{"formula": "Rh2Fe3", "sg": "I4/mmm", "xc": "DFT-PBEsol", "S-wave velocity of the polycrystalline material [km/s]": 2.965, "θD from elastic constants [K]": 424.1}
{"formula": "indium vanadate (InVO4)", "sg": "I41/a", "xc": "DFT-r2SCAN", "lowest optical phonon frequency at Γ (imaginary shown as negative) [cm⁻¹]": 131.2, "average high-frequency dielectric constant": 5.313, "long-wavelength index of refraction (isotropic average)": 2.305, "birefringence (ne − no)": -0.144}
{"formula": "B1 aluminum nitride", "xc": "vdW-DF3-opt1", "theoretical direct gap Eg,dir [eV]": 5.588, "expt.": "AlN (F-43m): smallest direct gap = 5.93 eV (film, spectroscopic ellipsometry)"}
{"formula": "Pt3Ru3GeSi2", "sg": "P-62m", "xc": "r2SCAN+SOC", "near-Fermi-level density of states (DOS, window half-width ≈ 0.2 eV) [states/eV per atom]": 0.758}
{"formula": "Ti4RuPd", "sg": "P4/mmm", "xc": "DFT-HSE06", "V/N [A^3/atom]": 15}
{"formula": "Co3NiSi8", "sg": "Pm-3m", "case": "(110) plane strained biaxially by +4.5%", "xc": "DFT-PBEsol", "near-Fermi-level density of states (DOS, window half-width ≈ 0.4 eV) [states/eV per atom]": 0.314, "ΔE vs. the undeformed cell [meV per atom]": 43.54, "direction-averaged in-plane stress σip (positive for tension) [GPa]": 10.39}
{"formula": "Na2SnZrTe4", "sg": "P2/m", "xc": "DFT-HSE06", "heat of formation [eV atom⁻¹]": -0.9}
{"formula": "calcium zinc oxysulfide (CaZnOS)", "sg": "P63mc", "case": "-0.75% [11-20] uniaxial strain", "xc": "DFT-PBEsol", "lowest optical phonon frequency at Γ (imaginary shown as negative) [cm⁻¹]": 68.17, "average high-frequency dielectric constant": 4.937, "long-wavelength index of refraction (isotropic average)": 2.222}
{"formula": "NaLiCdSiS2Se2", "sg": "P1", "xc": "r2SCAN+D3(BJ)", "remark": "doubtful", "orientationally averaged effective hole mass (harmonic average) [m_e]": 1.224}
{"formula": "LaCoNiAs2", "sg": "F222", "xc": "optB88-vdW", "total magnetic moment per atom [μB per atom]": 0.1}
{"formula": "Ga2CO", "sg": "P-4m2", "xc": "DFT (LDA)", "highest zone-center phonon frequency of the computed cell [cm⁻¹]": 766.8}
{"formula": "Ba2Cd3AuGe4", "sg": "C222", "xc": "DFT-r2SCAN", "lowest optical phonon frequency at Γ (imaginary shown as negative) [cm⁻¹]": 20.53}
{"formula": "Cu2ZrAs2", "sg": "P-3m1", "xc": "DFT-r2SCAN", "V/N [A^3/atom]": 17}
{"formula": "ScSbO4", "sg": "Cmmm", "case": "-1.6% [010] uniaxial strain", "xc": "RS-DDH", "theoretical direct gap Eg,dir [eV]": 3.833}
{"formula": "ScIn2YN4", "sg": "R3m", "xc": "mBEEF", "orientationally averaged effective hole mass (harmonic average) [m_e]": 0.442}
{"formula": "MgHf3N", "sg": "Pm-3m", "xc": "DFT (LDA)", "V/N [A^3/atom]": 17}